DFT results

[PET-OMat-S (machine-learned potential)] PtCo2Pd (P3m1): B0 = 196 GPa
[LDA] CdCaPH (P6₃mc, hexagonal), +2% biaxial strain in the (0001) plane, other dimensions held: directional harmonic mean hole mass ⟨1/mh*⟩⁻¹ = 0.632 mₑ
[SevenNet-0 (machine-learned potential)] MoSiC₂ (P4̄m2, tetragonal), at 7.5 GPa (remark: without LO-TO splitting): highest optical phonon frequency at Γ = 723 1/cm
[MACE-MPA-0 (machine-learned potential)] WSc₆O₁₂ (R3̄, rhombohedral), -2% uniaxial strain along [1-100]: strain energy per atom = 2.622 meV per atom, tension-positive uniaxial stress = -3.532 GPa
[EAM (force field)] Ti2W3Ni (C2) (remark: doubtful): volume = 16.0 A^3/atom
[r2SCAN] PtAgF6 (C2/m): volume = 14.7 A^3/atom
[r2SCAN] IrSn2 (Fm-3m), -0.8% biaxial strain in the (001) plane: volume = 21.4 A^3/atom; vs experiment: unstrained IrSn2 (Fm-3m): volume 21.22 Å³/atom (diffraction)
[r2SCAN] TiZrThO₆ (Cm, monoclinic), +1.6% uniaxial strain along [100]: volume = 13.9 A^3/atom
[rVV10] C₁₂H₄Cl₄Se₂S₄ (P1̄, triclinic): volume = 15.8 A^3/atom
[MACE-MPA-0 (machine-learned potential)] La2Y2In2O (I4/mmm): elastic constant C44 = 20.68 GPa, ν_VRH = 0.258, aggregate compressional wave velocity VP = 3.903 km/s, isotropic aggregate VS = 2.230 km/s, ΘD (elastic) = 246.0 K
[r2SCAN] Zn2SbTi3O8 (R-3m), -1% biaxial strain in the (10-10) plane: D(E) averaged from about 0.4 eV below to about 0.4 eV above EF = 0.358 states/eV per atom, strain energy per atom = 2.028 meV per atom, mean biaxial stress (tension positive) = -2.806 GPa
[MS2] NiSiP₂ (P4̄m2, tetragonal): D(E) averaged from about 0.2 eV below to about 0.2 eV above EF = 0.393 states/eV per atom, average Fermi velocity = 4.953 10⁵ m/s